We ran r²SCAN on the (110) surface of monoclinic gadolinium digermanate (Gd<sub>2</sub>Ge<sub>2</sub>O<sub>7</sub>) in C2/m (film thickness 16.6 Å) and found that its largest atomic spin magnetic moment is 6.752 Bohr magnetons. We ran PET-MAD-S 1.6 (machine-learned potential) on an indium-on-silicon substitution (InSi) in tetragonal YAu<sub>2</sub>Si<sub>2</sub> in I4/mmm (1 of 10 replaced) and found that its ΔE<sub>sub</sub> is 0.5 eV. We ran r2SCAN+rVV10 on Cd substituting for V in corundum-type V2O3 in R-3c (1 in 16) and found that its average DOS within approximately ±0.4 eV of the Fermi level is 0.418 states/eV per atom, its degree of spin polarisation around E<sub>F</sub> is 99.43 %, its total spin magnetic moment of the cell is 29 Bohr magnetons and its largest atomic spin magnetic moment is 1.713 Bohr magnetons. We ran HSE06 on cubic ordered Al<sub>0.25</sub>In<sub>0.75</sub>N in Pm-3m and found that its K<sub>0</sub> is 208 GPa. When the (100) surface of Ti6Ni2N in C2/m (15.1 Å film) is calculated with HSE06, the theoretical band gap is 0.0 eV. We ran HSE06 on Bi substituting for Te (site 1 of 2) in Li2In2STe3 in C2 (1 in 12) (remark: doubtful: it includes the strain energy of another functional's geometry) and found that its ΔE<sub>sub</sub> is 1.8 eV. When Ga substituting for Fe in FeIrO4 in I41md (1 in 4) is calculated with r²SCAN (remark: doubtful), the average DOS within approximately ±0.4 eV of the Fermi level is 0.348 states/eV per atom and the degree of spin polarisation around E<sub>F</sub> is 12.59 %. When neutral antisite manganese on the aluminum sublattice (MnAl) in rhombohedral Sc<sub>2</sub>Mn<sub>3</sub>Al in R-3m (24-atom host supercell, chemical potentials taken from the elemental phases) is calculated with r2SCAN+rVV10 (remark: doubtful), the energy of formation is 0.1 eV. We ran WC on Ac2PH2Br in P-3m1 and found that its theoretical largest energy gap near the Fermi level is 1.447 eV and its theoretical gap between the highest occupied and lowest unoccupied levels is 1.447 eV. We ran HSE06 on orthorhombic titanium monosilicide (TiSi) in Cmcm and found that its theoretical band gap is 0.0 eV. As measured, TiSi (Pnma) has a band gap of 0 eV (metallic, no gap). When neutral antisite tantalum on the aluminum sublattice (TaAl) in tetragonal TaCu<sub>2</sub>Al in P4mm (32 atoms per supercell) is calculated with PBEsol, the average DOS within approximately ±0.4 eV of the Fermi level is 0.411 states/eV per atom. We ran HSE06 on an arsenic-on-zinc substitution (AsZn) in hexagonal zinc telluride (ZnTe) in P6<sub>4</sub>22 (1 of 12 replaced) and found that its theoretical largest energy gap near the Fermi level is 0.483 eV, its theoretical gap between the highest occupied and lowest unoccupied levels is 0.483 eV, its total spin magnetic moment of the cell is 1 Bohr magnetons and its largest atomic spin magnetic moment is 0.433 Bohr magnetons. In experiments on undoped ZnTe (F-43m), the band gap is 2.39 eV (2 K). When tetragonal Sc<sub>2</sub>BiO (100) in P4/nmm (film thickness 10.5 Å) is calculated with HSE06 (remark: doubtful: it includes the strain energy of another functional's geometry), the surface energy γ is 0.9 J/m2. We ran rev-vdW-DF2 on a sheet of monoclinic ZrSnS<sub>4</sub> in C2/c (2L) and found that its E<sub>vac</sub> − E<sub>CBM</sub> is 6.0 eV. We ran PBEsol on the (100) surface of Co4Pd3 in Immm (6.5 Å film) and found that its magnetic moment is 1.2 μB/atom. When a (110) film of NbPt<sub>4</sub>Pd<sub>2</sub> (about 11 Å thick, orientation given in the ordered crystal's axes, with zinc in place of the outermost palladium) is calculated with LDA, the average DOS within approximately ±0.2 eV of the Fermi level is 0.632 states/eV per atom. We ran PBEsol on cubic FeCoNi<sub>6</sub> in Fm-3m and found that its average DOS within approximately ±0.4 eV of the Fermi level is 1.149 states/eV per atom, its degree of spin polarisation around E<sub>F</sub> is -69.36 %, its Voigt–Reuss–Hill shear modulus is 113.5 GPa, its VRH Young's modulus is 292.7 GPa, its C<sub>11</sub> is 324.9 GPa and its C<sub>12</sub> is 185.1 GPa. We ran PBEsol on a neutral Sc vacancy in RbScTe2 in P63/mmc (32-atom cell) (remark: doubtful) and found that its total spin magnetic moment of the cell is 1.043 Bohr magnetons. We ran r²SCAN on a copper-on-calcium substitution (CuCa) in ilmenite-type calcium tin oxide (1 of 8 replaced) and found that its total spin magnetic moment of the cell is 1 Bohr magnetons and its largest atomic spin magnetic moment is 0.656 Bohr magnetons. When tetragonal LaSc<sub>5</sub>Al<sub>4</sub> in P4/mmm is calculated with HISS, the average DOS within approximately ±0.2 eV of the Fermi level is 0.390 states/eV per atom. When the (010) surface of CsZnAs in C2/m (8.3 Å film) is calculated with r2SCAN+SOC, the E<sub>vac</sub> − E<sub>VBM</sub> is 2.5 eV. When the neutral ruthenium vacancy (VRu) in monoclinic RuRh<sub>2</sub>Pt<sub>6</sub> in C2/m (36 atoms per supercell) is calculated with SCAN+rVV10, the average DOS within approximately ±0.4 eV of the Fermi level is 1.349 states/eV per atom. When monoclinic InHf<sub>2</sub>Zr<sub>3</sub>N<sub>4</sub> in C2/m is calculated with optB88-vdW, the average DOS within approximately ±0.4 eV of the Fermi level is 0.512 states/eV per atom. When monoclinic BiSb<sub>3</sub>Te<sub>6</sub> in Pm is calculated with r2SCAN+D3(BJ), the mean spacing of neighbouring layers is 10.50 Å.